First-principles data

DFT (PBE) gives TiGeSi (No. 22) a mean atomic volume of 15 Å^3/atom.
DFT (PBE) predicts that hexagonal close-packed Cd (remark: doubtful) has a bulk resistivity × MFP, basal plane of 11.31 10⁻¹⁶ Ω m².
PET-OMat-S+D3(BJ) (machine-learned potential) predicts that AsSI (No. 62) has a formation energy of -0.4 eV per atom.
DFT (PBEsol) predicts that TaMo (P4/mmm) (3 + 3 superlattice) has a mean atomic volume of 16 Å^3/atom.
SevenNet-l3i5 (machine-learned potential) gives ordered ZnSe0.5S0.5 (No. 8) a formation energy of -0.7 eV per atom.
DFT (PBEsol) gives Bi2ScAlO6 (No. 146) (superlattice period 2 + 2) a formation energy of -2.3 eV per atom.
DFT (r2SCAN) gives cubic CsCdCl3 a computed E_gap of 2.5 eV. When CsCdCl3 (P63/mmc) is measured, the optical gap is 4.75 eV (optical absorption).
DFT (LDA) gives AgInTe2 chalcopyrite a formation energy of -0.2 eV per atom. When AgInTe2 (I-42d) is measured, the formation enthalpy is -123 kJ/mol.
DFT (PBEsol) gives AgCu2Sn (No. 25) a computed E_gap of 0.0 eV.
DFT (PBEsol) gives NaAgCl2 (P4/mmm) (1 + 1 superlattice) a computed E_gap of 1.2 eV.